Computed values

We ran PET-MAD-S 1.6+D3(BJ) (machine-learned potential) on CdZnAsI [No. 156] and found that its bulk modulus is 34 GPa.
We ran DFT-PBEsol on Sc2O3 [R-3] and found that its bulk modulus is 150 GPa. As measured, Sc2O3 (Ia-3) has a bulk modulus of 198 GPa (single crystal, equation of state).
When GaAs [P63mc] (on the lattice of InAs) is calculated with DFT-PBEsol, the bulk modulus is 23 GPa. Experimentally, unstrained GaAs (F-43m) has a bulk modulus of 74.66 GPa (298 K, isothermal).
When Ti3NbCo12 [No. 65] is calculated with PET-OMat-S (machine-learned potential), the bulk modulus is 186 GPa.
We ran MACE-MPA-0 (machine-learned potential) on Ta3Pt3Ge2Si [No. 174] and found that its bulk modulus is 224 GPa.
When Ba2ScTaO6 [No. 38] is calculated with MACE-MPA-0 (machine-learned potential), the bulk modulus is 125 GPa.
When rock-salt ZrN [No. 225] is calculated with DFT-PBEsol, the bulk modulus is 270 GPa. When ZrN (Fm-3m) is measured, the bulk modulus is 249 GPa (cubic rocksalt).
We ran DFT-PBEsol on ZrSiTe [No. 129] (lattice parameters set to ZrSiSe values) and found that its bulk modulus is 174 GPa.
When HfPtSe4 [No. 10] is calculated with PET-OMAD-S+D3(BJ) (machine-learned potential), the bulk modulus is 49 GPa.
When Pt [No. 225] is calculated with DFT-PBE, the bulk modulus is 245 GPa. In the lab, it shows a bulk modulus of 276.4 GPa (300 K, Vinet fit, shock compression).
We ran MACE-MPA-0 (machine-learned potential) on Ti2MoCo [No. 123] and found that its bulk modulus is 160 GPa.
When FeCuPdNi [No. 25] is calculated with EAM (force field), the bulk modulus is 141 GPa.
We ran PET-OMat-S (machine-learned potential) on NiAl [No. 123] (lattice parameters set to TiAl values) and found that its bulk modulus is 35 GPa. In experiments on unstrained NiAl (Pm-3m), the bulk modulus is 158 GPa.
When AlPO4 [No. 82] is calculated with DFT (LDA), the bulk modulus is 20 GPa. As measured, AlPO4 (berlinite, P3121) has a bulk modulus of 36 GPa (single crystal, isothermal, K' assumed 4, diamond anvil cell XRD).
When Sc3InGa2N6 [No. 156] is calculated with DFT-PBEsol, the bulk modulus is 210 GPa.
When Cd2SeTe [R3m] is calculated with DFT-PBE, the bulk modulus is 39 GPa.
When Al6P5As [P3m1] is calculated with GFN1-xTB (tight binding), the bulk modulus is 69 GPa.
We ran EAM (force field) on Pt2Al [No. 194] (remark: doubtful: it relaxed to a cell whose proportions differ from the given one's by over 8%) and found that its bulk modulus is 155 GPa.
When LaBi3 [Pm-3m] is calculated with PBE+D3, the bulk modulus is 54 GPa.
We ran DFT (LDA) on In4TeSeS2 [No. 156] and found that its bulk modulus is 36 GPa.
When In2AlP3 [No. 156] is calculated with DFT-PBEsol, the bulk modulus is 72 GPa.
We ran MACE-MPA-0 (machine-learned potential) on CdHgZnTe3 [No. 156] and found that its bulk modulus is 37 GPa.
When MgCdSe2 [I-42d] is calculated with DFT (LDA), the bulk modulus is 58 GPa.
When YNiBi [No. 216] (lattice parameters set to YPtBi values) is calculated with DFT-PBE, the bulk modulus is 46 GPa.
We ran EAM (force field) on TiWAl2Co2 [Pm] and found that its bulk modulus is 145 GPa.
When Pt3Al [Pm-3m] is calculated with DFT (r2SCAN), the bulk modulus is 249 GPa.
When KGeAsCl2 [No. 187] is calculated with PET-OMat-S (machine-learned potential), the bulk modulus is 20 GPa.
We ran PET-OMat-S (machine-learned potential) on Mg4S2SeTe [No. 156] and found that its bulk modulus is 45 GPa.
We ran PET-MAD-S 1.6 (machine-learned potential) on GaAlNBi [Pmm2] and found that its bulk modulus is 73 GPa.
We ran PET-MAD-S 1.6 (machine-learned potential) on Li2TlAl [Fm-3m] and found that its bulk modulus is 36 GPa.
We ran DFT-PBEsol on Sn3N4 [No. 159] and found that its bulk modulus is 118 GPa. Measurements on Sn3N4 (γ, spinel, Fd-3m) find a bulk modulus of 149 GPa (equation of state).
When InGa3N4 [No. 8] is calculated with GFN1-xTB (tight binding), the bulk modulus is 92 GPa.